ZrSi3C2Ge2 in P3m1, No. 156
functional: rev-vdW-DF2
ρ_calc: 4.706 g/cm^3
mean nearest-neighbour distance: 2.118 Å
unit-cell parameter a: 3.216 Å
c-axis length: 13.59 Å
average distance from the Zr site to its first coordination shell: 2.255 Å

CoHg5O6 in P3m1, No. 156
functional: DFT-PBEsol
ρ_calc: 10.05 g/cm^3
mean nearest-neighbour distance: 2.082 Å
unit-cell parameter a: 3.415 Å
c-axis length: 18.94 Å
Hg-site bond length averaged over the 4 nearest neighbours: 2.258 Å

ordered Hf0.25Zr0.75S2 in Amm2, No. 38
functional: DFT (r2SCAN)
ρ_calc: 4.743 g/cm^3
mean nearest-neighbour distance: 2.532 Å
unit-cell parameter a: 4.412 Å
unit-cell parameter b: 8.759 Å
c-axis length: 12.84 Å
average distance from the S site to its first coordination shell: 2.830 Å

zinc-blende tin carbide
functional: DFT-PBE
ρ_calc: 6.593 g/cm^3
mean nearest-neighbour distance: 2.203 Å
unit-cell parameter a: 5.088 Å
Sn-site bond length averaged over the 4 nearest neighbours: 2.203 Å

face-centered cubic lanthanum
functional: DFT (r2SCAN)
ρ_calc: 6.242 g/cm^3
mean nearest-neighbour distance: 3.739 Å
unit-cell parameter a: 5.287 Å
La-site bond length averaged over the 12 nearest neighbours: 3.739 Å
experimental value: density 6.17 g/cm³ (β (cubic)), a = 5.296 Å (β, fcc)

ZnSn2GeO4 in Cm, No. 8
functional: rev-vdW-DF2
ρ_calc: 5.527 g/cm^3
mean nearest-neighbour distance: 2.053 Å
unit-cell parameter a: 5.432 Å
unit-cell parameter b: 5.412 Å
c-axis length: 9.316 Å
β (conventional cell): 105.4 degrees

CdSnO2 in P4mm, No. 99
functional: rev-vdW-DF2
ρ_calc: 6.276 g/cm^3
mean nearest-neighbour distance: 2.224 Å
unit-cell parameter a: 3.973 Å
c-axis length: 4.411 Å
O-site bond length averaged over the 4 nearest neighbours: 2.227 Å

VWS2Se2 in P3m1
functional: rev-vdW-DF2
ρ_calc: 6.706 g/cm^3
mean nearest-neighbour distance: 2.428 Å
unit-cell parameter a: 3.238 Å
c-axis length: 12.46 Å
V-site bond length averaged over the 6 nearest neighbours: 2.421 Å

CoPdPAs in Pmm2, No. 25
functional: DFT (r2SCAN)
ρ_calc: 7.765 g/cm^3
mean nearest-neighbour distance: 2.350 Å

In2AlGaN3As in Amm2, No. 38
functional: DFT (r2SCAN)
ρ_calc: 5.772 g/cm^3
mean nearest-neighbour distance: 2.068 Å
unit-cell parameter a: 3.580 Å
unit-cell parameter b: 6.998 Å
c-axis length: 10.18 Å
N-site bond length averaged over the 4 nearest neighbours: 2.128 Å

triiron silicide in Pm-3n, No. 223
functional: DFT-PBE
ρ_calc: 7.102 g/cm^3
mean nearest-neighbour distance: 2.319 Å
unit-cell parameter a: 4.506 Å
Fe-site bond length averaged over the 14 nearest neighbours: 2.618 Å
experimental value: Fe3Si (cubic, Fm-3m): density 7.23 g/cm³

GaAl2P3 in Cmc21, No. 36, Cmc21 order with 33% unlike pairs
functional: DFT-PBE
ρ_calc: 2.871 g/cm^3
mean nearest-neighbour distance: 2.381 Å
unit-cell parameter a: 3.888 Å
unit-cell parameter b: 20.18 Å
c-axis length: 6.387 Å

B2 PtAl, -1.5% biaxial strain in the (001) plane
functional: DFT-PBE
ρ_calc: 12.51 g/cm^3
mean nearest-neighbour distance: 2.677 Å
shortest Pt–neighbor distance in the first coordination shell: 2.677 Å
longest Pt–X distance (X = first-shell neighbor): 2.677 Å
perpendicular strain ε⊥ along the (001) normal: 3.052 %
experimental value: unstrained PtAl (P213): density 12.8 g/cm³ (X-ray)

FeMoPSb in P3m1, No. 156
functional: DFT-PBEsol
ρ_calc: 8.293 g/cm^3
mean nearest-neighbour distance: 2.381 Å
unit-cell parameter a: 3.281 Å
c-axis length: 6.542 Å
Sb-site bond length averaged over the 6 nearest neighbours: 2.684 Å

rock-salt magnesium oxide
functional: DFT-PBEsol
ρ_calc: 3.588 g/cm^3
mean nearest-neighbour distance: 2.105 Å
unit-cell parameter a: 4.210 Å
Mg-site bond length averaged over the 6 nearest neighbours: 2.105 Å
experimental value: density 3.57 g/cm³ (periclase), a = 4.2 Å (fcc)

HfNbVWO8 in Pmmm, No. 47
functional: DFT-PBEsol
ρ_calc: 7.716 g/cm^3
mean nearest-neighbour distance: 1.986 Å
unit-cell parameter a: 2.985 Å
unit-cell parameter b: 6.750 Å
c-axis length: 6.774 Å
W-site bond length averaged over the 6 nearest neighbours: 1.970 Å

GdYPt2Pb2 in R3m, No. 160
functional: DFT-PBEsol
ρ_calc: 11.74 g/cm^3
mean nearest-neighbour distance: 2.880 Å
unit-cell parameter a: 4.724 Å
c-axis length: 23.08 Å
Pb-site bond length averaged over the 4 nearest neighbours: 2.890 Å

CrNbS4 in Cmmm, spins alternating (110) planes
functional: DFT-PBEsol
ρ_calc: 4.412 g/cm^3
mean nearest-neighbour distance: 2.338 Å

GePb2O6 in C222, No. 21
functional: DFT-PBE
ρ_calc: 4.741 g/cm^3
mean nearest-neighbour distance: 1.906 Å
unit-cell parameter a: 5.960 Å
unit-cell parameter b: 10.19 Å
c-axis length: 6.723 Å
Pb-site bond length averaged over the 4 nearest neighbours: 2.066 Å

PtAu2 in Cmcm, No. 63
functional: DFT-PBE
ρ_calc: 19.11 g/cm^3
mean nearest-neighbour distance: 2.856 Å
unit-cell parameter a: 4.129 Å
unit-cell parameter b: 12.10 Å
c-axis length: 4.098 Å
Pt-site bond length averaged over the 12 nearest neighbours: 2.885 Å

PbHgSTe in R3m, No. 160
functional: DFT-PBE
ρ_calc: 6.552 g/cm^3
mean nearest-neighbour distance: 2.810 Å
unit-cell parameter a: 4.353 Å
c-axis length: 26.29 Å
Pb-site bond length averaged over the 4 nearest neighbours: 3.121 Å

ordered SrHf0.5Zr0.5O3 in Fm-3m, No. 225
functional: DFT-PBEsol
ρ_calc: 6.432 g/cm^3
mean nearest-neighbour distance: 2.226 Å
unit-cell parameter a: 8.236 Å
shortest interatomic distance involving Zr: 2.065 Å

WTiSi4 in C2/m
functional: DFT (LDA)
ρ_calc: 7.107 g/cm^3
mean nearest-neighbour distance: 2.602 Å
unit-cell parameter a: 8.542 Å
unit-cell parameter b: 3.162 Å
c-axis length: 6.420 Å
β (conventional cell): 112.0 degrees

YAuSb2 in P4/nmm, No. 129
functional: DFT-PBEsol
ρ_calc: 9.445 g/cm^3
mean nearest-neighbour distance: 2.983 Å
unit-cell parameter a: 4.358 Å
c-axis length: 9.802 Å
Y-site bond length averaged over the 12 nearest neighbours: 3.235 Å

AlAsO4 in P3221
functional: DFT-PBE
ρ_calc: 3.150 g/cm^3
mean nearest-neighbour distance: 1.724 Å
unit-cell parameter a: 5.137 Å
c-axis length: 11.48 Å
As-site bond length averaged over the 4 nearest neighbours: 1.716 Å
experimental value: density 3.32 g/cm³ (alarsite), a = 5.04, c = 11.24 Å (hexagonal)

BaInBO3F2 in P-62c, No. 190
functional: DFT-PBEsol
ρ_calc: 5.519 g/cm^3
mean nearest-neighbour distance: 1.841 Å
unit-cell parameter a: 5.005 Å
c-axis length: 9.679 Å
In-site bond length averaged over the 5 nearest neighbours: 2.092 Å

CsCl-type iron monosilicide
functional: DFT-PBEsol
ρ_calc: 6.836 g/cm^3
mean nearest-neighbour distance: 2.366 Å
unit-cell parameter a: 2.732 Å
shortest interatomic distance involving Fe: 2.366 Å
experimental value: FeSi (Pm-3m): a = 2.77 Å (film, X-ray diffraction); FeSi (fersilicite, P213): density 5.95 g/cm³

YInN2 in P3m1, No. 156
functional: DFT-PBE
ρ_calc: 5.609 g/cm^3
mean nearest-neighbour distance: 2.211 Å
unit-cell parameter a: 3.733 Å
c-axis length: 5.684 Å
Y-site bond length averaged over the 4 nearest neighbours: 2.252 Å

In2SbAlAs4 in P3m1, No. 156
functional: DFT-PBEsol
ρ_calc: 5.107 g/cm^3
mean nearest-neighbour distance: 2.608 Å
unit-cell parameter a: 4.493 Å
c-axis length: 12.61 Å
Sb-site bond length averaged over the 4 nearest neighbours: 2.608 Å

Li2NbTaO6 in R3
functional: DFT-PBE
ρ_calc: 5.541 g/cm^3
mean nearest-neighbour distance: 1.960 Å
unit-cell parameter a: 5.250 Å
c-axis length: 14.45 Å
Ta-site bond length averaged over the 6 nearest neighbours: 2.018 Å

CdSnSSe in P4/mmm, No. 123
functional: DFT-PBE
ρ_calc: 5.847 g/cm^3
mean nearest-neighbour distance: 2.858 Å
unit-cell parameter a: 4.123 Å
c-axis length: 5.715 Å
Cd-site bond length averaged over the 6 nearest neighbours: 2.896 Å

CGeSi14 in P-42m, No. 111
functional: DFT-PBE
ρ_calc: 2.600 g/cm^3
mean nearest-neighbour distance: 2.239 Å
unit-cell parameter a: 5.350 Å
c-axis length: 10.66 Å
C-site bond length averaged over the 4 nearest neighbours: 2.008 Å